Computed values

LaRu₂As₂ (space group I4/mmm), neutral Ruᵢ, 25-atom cell by PBE => DOS within ~0.4 eV of EF 0.486 states/eV per atom
GaAlNAs (space group P3m1), Fe substituting for Ga (4-fold site), 1 in 8 by r²SCAN => DOS within ~0.4 eV of EF 0.133 states/eV per atom, degree of spin polarisation around EF -19.13 %, total magnetic moment per cell 2.958 μB, largest atomic spin magnetic moment 2.556 μB
Hf2CH (space group R-3m), N substituting for C, 1 in 7 by PBEsol => unit-cell parameter a 3.263 angstrom, c-axis lattice parameter 15.53 angstrom, avg. dopant–NN distance (6 neighbors) 2.228 angstrom, lattice volume change on a per-atom basis -0.771 %
OsSbS (space group P2₁/c), (001) surface plane, 5.8 Å film by PBEsol => average distance from each atom to its closest neighbor 2.360 angstrom, separation of the film's two opposite outermost atomic planes 3.952 angstrom, closest atom–atom distance 2.249 angstrom
Li₂RhGa (space group F4̄3m), Au_Rh, 1 in 8 by r²SCAN => unit-cell parameter a 5.972 angstrom, avg. dopant–NN distance (8 neighbors) 2.651 angstrom, lattice volume change on a per-atom basis 1.799 %
trivanadium silicide (V₃Si) (space group P4₂/mmc), Ta_V (next to 4 Si and 10 V), under +1.5% of biaxial strain in the (001) plane, 16.7% Ta by r²SCAN (remark: doubtful) => DOS within ~0.4 eV of EF 1.021 states/eV per atom
ordered W₀.₅Mo₀.₅ (space group Cmmm), (010) surface plane, 4.5 Å film by r²SCAN => WF 4.51 eV
FeNi₂C (space group Cc) by PBEsol => heat of formation 0.04 eV atom⁻¹
GaAlAs2 (space group Pmn21) by LDA (remark: doubtful: it includes the strain energy of another functional's geometry) => heat of formation -0.38 eV atom⁻¹
8H-silicon carbide, P_Si (site 3 of 4), 4.17% P by PBE+D3 (remark: doubtful) => calculated largest eigenvalue gap in the neighborhood of the Fermi level 1.467 eV [observed: undoped SiC (8H, P63mc): band gap = 2.86 eV (indirect, exciton gap)]
CoPdNi (space group P3m1) by MACE-MPA-0 (machine-learned potential) => B0 188 GPa
CaH₂O₂ (space group P3̄m1), N_O, 1 in 12 by PBE+D3(BJ) => calculated largest eigenvalue gap in the neighborhood of the Fermi level 3.199 eV, calculated energy of the lowest unoccupied state relative to the highest occupied state 0.000 eV
Cr₂CN (space group P3̄m1) by MACE-MPA-0 (machine-learned potential) => V/N 9.4 Å³ per atom
TaAsO (space group P2₁/c), (010) surface plane, 5.6 Å film by r²SCAN => average distance from each atom to its closest neighbor 2.106 angstrom, separation of the film's two opposite outermost atomic planes 4.296 angstrom, closest atom–atom distance 1.913 angstrom
ordered Cd₀.₅Zn₀.₅S (space group R3m), (112̄0) surface plane, 8.0 Å film by PBE+D3(BJ) => ionization energy 6.14 eV
fcc nickel, (111) surface plane, 4.1 Å film by PBE => DOS within ~0.2 eV of EF 1.935 states/eV per atom, degree of spin polarisation around EF -81.03 %, largest atomic spin magnetic moment 0.675 μB
MgHg₂N₂ (space group P3̄m1), neutral V_N, 35-atom cell, from the pure elements by MACE-MPA-0 (machine-learned potential) => defect formation energy -2.65 eV
CaGeSi (space group R3m), (112̄0) surface plane, 9.8 Å film by PBE (remark: doubtful: the gap is so narrow that the bands may be crossed or inverted) => calculated energy gap 0.12 eV
PdTa₂S₃Se₃ (space group Cm), neutral V_S (site 3 of 3), 27-atom cell, from the pure elements by PBE+D3(BJ) => defect formation energy 2.64 eV
ordered Ta₀.₅Nb₀.₅C (space group P6̄m2) by PET-OMat-S (machine-learned potential) => B0 286 GPa
Heusler TiCo2Sn (space group Fm-3m) by PBEsol => unit-cell parameter a 6.005 angstrom, mass density 8.724 g cm⁻³, average distance from each atom to its closest neighbor 2.600 angstrom, mean interatomic distance between titanium and its 8 nearest neighbouring atoms 2.600 angstrom [observed: a = 6.067 Å (diffraction), density = 8.49 g/cm³ (AlCu2Mn type, X-ray density)]
magnesium germanium nitride (MgGeN₂) (space group P3m1), (112̄0) surface plane, 4.9 Å film by HSE06 => ionization energy 5.99 eV
In₅GaN₃As₃ (space group P31m) by r²SCAN => heat of formation 0.02 eV atom⁻¹
lithium calcium germanate (Li₂CaGeO₄) (space group I4̄2m) by PBEsol => unit-cell parameter a 5.126 angstrom, c-axis lattice parameter 6.562 angstrom, mass density 3.671 g cm⁻³, average distance from each atom to its closest neighbor 1.892 angstrom, closest atom–atom distance 1.772 angstrom [observed: a = 5.141, c = 6.595 Å (diffraction)]
ZnCdSn₂As₂P₂ (space group P1) by PET-OMat-S (machine-learned potential) => polycrystalline shear wave velocity 2.421 km/s, Debye temperature ΘD from the average sound velocity 269.8 K
RuCoNi₂Si₈ (space group P4/mmm), Au_Ni, 1 in 4 by r²SCAN => DOS within ~0.4 eV of EF 0.246 states/eV per atom
Mg2CdZnTe4 (space group P3m1) by PBEsol => calculated largest eigenvalue gap in the neighborhood of the Fermi level 1.117 eV, calculated energy of the lowest unoccupied state relative to the highest occupied state 1.117 eV
SiO2 (space group P1), neutral H interstitial, 24-atom cell, O-rich by LDA (remark: doubtful: it includes the strain energy of another functional's geometry) => defect formation energy 3.16 eV
ordered Si₀.₁₂₅Ge₀.₈₇₅ (space group P4̄3m) by MACE-MPA-0 (machine-learned potential) => Voigt–Reuss–Hill shear modulus 43.22 GPa, Hill Young's modulus EH 108.8 GPa, mixing energy relative to Si and Ge in the Fd3̄m structure 3.932 meV per atom, Hill-averaged Poisson ratio 0.259, Vickers hardness predicted by an empirical model 6.527 GPa, polycrystalline P-wave velocity 5.225 km/s
hexagonal gadolinium chloride by LDA => magnetic moment 1.75 μB per atom [observed: saturation moment per atom = 1.75 μB]
In2TeS (space group Pmn21), (100) surface, 4.2 Å film by PBEsol => specific surface energy 0.15 J/m^2
ordered Sn₀.₆₂₅Si₀.₃₇₅ (space group P4̄3m) by PBEsol => largest normal-mode wavenumber at the simulation cell's Brillouin-zone center 319.1 cm-1, mixing energy relative to Si and Sn in the Fd3̄m structure 162.6 meV per atom